Within PET-OMat-S (machine-learned potential), RhNiP (F-43m) (remark: without LO-TO splitting) is found to have a highest zone-center phonon of 334 cm⁻¹. Zr2Al (P-62m, no. 189) was studied in HSE06, where its volume equals 21.1 Å³ per atom. NaTaOCl4 (C2) (-1.6% biaxial strain in the (100) plane) was studied in MACE-MPA-0+D3(BJ) (machine-learned potential), where its volume equals 22.2 Å³ per atom. Within r²SCAN, PbZn3TeSe3 (Pm) is found to have a formation energy of -0.62 eV per atom. Within GGA-PBEsol, KHI2 (C2/c, no. 15) is found to have a lowest optical phonon at the zone centre (negative if imaginary) of 14.45 cm⁻¹, a mean electronic relative permittivity of 3.301 and a long-wavelength refractive index (mean over directions) of 1.817. SrInS2Cl (C2/m) was studied in r²SCAN, where its formation energy equals -1.59 eV per atom. Ta6CN2 (P-31m, no. 162) was studied in r2SCAN+SOC, where its volume equals 13.4 Å³ per atom. Y2ScNa3O6 (C2/m) was studied in r2SCAN+D3(BJ) (remark: doubtful), where its hole mass (harmonic mean over directions) equals 1.127 m_e. TiAg2Au (Fmmm, no. 69) was studied in HSE03 (remark: doubtful), where its volume equals 17.7 Å³ per atom. Within GGA-PBEsol, Ba2BiTaO6 (C2/m) is found to have a static dielectric constant of 79.0. ordered Na0.5Li0.5O (P-6m2, no. 187) was studied in r²SCAN, where its lattice constant a equals 3.527 Å, its lattice constant c equals 4.049 Å, its density equals 2.358 g/cm³, its mean distance to the nearest neighbour equals 1.923 Å, its mean distance from Li to its 6 nearest neighbours equals 2.386 Å and its mean distance from Na to its 6 nearest neighbours equals 2.181 Å. Within HISS, SrMgZnGa2 (I-4m2, no. 119) (ε_biax = +1.5% in the (110) plane) is found to have a calculated band gap of 0.00 eV. Experiment gives unstrained CuGaSe2 (I-42d) a volume of 21.76 Å³/atom (293 K, diffraction). chalcopyrite copper gallium selenide (ε_biax = +2.25% in the (110) plane) was studied in optB88-vdW, where its volume equals 23.3 Å³ per atom. Within r²SCAN, Ti3RePt2 (P4/mmm, no. 123) is found to have a calculated band gap of 0.00 eV. Hf2Zr2CN3 (P4/mmm, no. 123) was studied in SevenNet-0 (machine-learned potential), where its lowest optical phonon at the zone centre (negative if imaginary) equals 101.5 cm⁻¹. Within GGA-PBEsol, BaSrCa2S4 (Cmmm, no. 65) is found to have a volume of 26.0 Å³ per atom.